Simulation summary

crystal & space group & case & method & remark & result & experimental value \\
\hline
Sn2CSi5 & Cmm2 & at 2 GPa & r2SCAN & - & V/N 20.0 Å³ per atom & - \\
cubic perovskite CaSnO3 & Pm-3m & - & revPBE & - & V/N 13.6 Å³ per atom & volume = 12.28 Å³/atom (diffraction) \\
wurtzite ZnSe & P63mc & +2.4% biaxial strain in the (10-10) plane & HSE06@PBE & - & computed min. direct gap 1.859 eV & unstrained ZnSe (wurtzite, P63mc): band gap = 2.83 eV (300 K) \\
Li2LaNdO4 & I-4m2 & - & PBEsol & - & formation enthalpy -2.75 eV atom⁻¹ & - \\
BiNaO$_2$ & R$\bar{3}$m & - & PBEsol & doubtful: it includes the strain energy of another functional's geometry & ΔE (vs. P4mm phase) 103.7 meV atom⁻¹ & - \\
YAl3Ga2N6 & P3m1 & - & MACE-MPA-0 (machine-learned potential) & without LO-TO splitting & highest phonon wavenumber at q = 0 (without LO–TO splitting) 707 cm-1 & - \\
BiNbSe$_4$ & - & nanosheet, uniaxially strained in-plane by +1.5%, normal to a shortest lattice vector & SCAN & - & computed energy band gap 0.00 eV & - \\
HfO$_6$SiSn & P2 & - & revPBE & - & computed energy band gap 3.21 eV & - \\
MoTe$_4$Ti & P$\bar{3}$m1 & ε$_{biax}$ = -3% in the (0001) plane & rev-vdW-DF2 & doubtful & strain energy E$_s$ 15.74 meV atom⁻¹ & - \\
Al$_9$NbTa$_2$ & Fmmm & ε_[001] = -0.8%, uniaxial & PBEsol & - & V/N 15.7 Å³ per atom & - \\
Ga$_2$HfMn & Cmmm & keeping the TiMnGa$_2$ lattice & AM05 & - & average DOS within approximately ±0.2 eV of the Fermi level 0.559 states/eV per atom; spin polarisation near the Fermi level -4.61 %; largest atomic spin magnetic moment 2.120 μB & - \\
Cl$_2$P$_2$ScTa & P2/m & - & PBE+D3(BJ) & - & avg. NN distance at the P site (5 neighbors) 2.818 Å & - \\
Ba$_2$O$_9$SrTi$_3$ & P4/mmm & ε_[001] = -1%, uniaxial & rigid-ion Morse (force field) & - & strain energy E$_s$ 0.587 meV atom⁻¹; uniaxial normal stress (compression negative) -1.497 GPa & - \\
AsIn$_3$P$_2$ & I$\bar{4}$m2 & - & LDA & without LO-TO splitting & highest phonon wavenumber at q = 0 (without LO–TO splitting) 322 cm-1 & - \\
Bi$_2$Te$_3$ & - & nanosheet & PBE & - & computed energy band gap 0.94 eV & - \\
Si$_4$Ta$_2$TiV & Pmm2 & - & PBEsol & - & average DOS within approximately ±0.2 eV of the Fermi level 0.432 states/eV per atom & - \\